Calculated properties

Ba2CoSi2O7 [P-421m], no spin by DFT (PBEsol) => energy relative to the ferromagnetically initialized state 1260 meV per Co atom
PtRh [R-3m], (10-10) plane strained biaxially by -3% by SevenNet-l3i5 (machine-learned potential) => energy difference ΔE with respect to the unstrained lattice 32.62 meV atom⁻¹, average in-plane stress (tensile positive) -11.90 GPa
N6Nb3Ta2Zr [Cm], -1.5% uniaxial strain parallel to [001] by DFT (PBEsol) => longest center-to-vertex distance in the Nb coordination polyhedron 2.238 angstrom, average transverse strain 0.390 %
C2Ge2Si3Sn [P3m1] by DFT (PBE) => mean density of states in a window of roughly ±0.2 eV centred on EF 0.196 states/eV per atom
InN6Sc5 [C2/m], (001) plane strained biaxially by +1.6% by MACE-MPA-0+D3(BJ) (machine-learned potential) => V/N 11.6 Å^3/atom
AlGaSSe [P3m1], +2.4% (0001) biaxial strain, out-of-plane dimension fixed by MACE-MPA-0+D3(BJ) (machine-learned potential) => energy difference ΔE with respect to the unstrained lattice 10.09 meV atom⁻¹, average in-plane stress (tensile positive) 2.644 GPa
PbGe3Se4 [Pm], +3% biaxial strain in the (001) plane by GLLB-SC => hole eff. mass (directional harmonic avg.) 0.867 mₑ
Ga5InS6 [Cm] by r2SCAN+D3(BJ) => ⟨d⟩ from the S site to its 3 NNs 2.359 angstrom
Ge7Sn5 [P3] by DFT (PBE) => mean density of states in a window of roughly ±0.4 eV centred on EF 0.125 states/eV per atom
W4S3Se5 [P3m1] by r2SCAN+D3(BJ) => conduction-band effective mass 0.41 mₑ
KNaNbO6Sb [F-43m], (110) plane strained biaxially by +3% by PET-OMAD-S (machine-learned potential) => V/N 12.9 Å^3/atom
AsInK2 [P63/mmc] by DFT (PBEsol) (remark: without LO-TO splitting) => ω_max(Γ) 139 cm^-1
La2O2Se [P-3m1] by HSE03 => theoretical band gap 3.24 eV
Mn3PtN [P-4m2] by DFT (PBEsol) => V/N 11.3 Å^3/atom [lab value: Mn3PtN (Pm-3m): volume 12.53 Å³/atom (diffraction)]
ordered WS0.5Se1.5, nanosheet, uniaxially strained in-plane by +0.8%, normal to a shortest lattice vector by DFT (PBEsol) (remark: doubtful) => electron affinity (EA) 3.78 eV
Ag2NaNbS4 [I-42m] by DFT (LDA) => V/N 22.8 Å^3/atom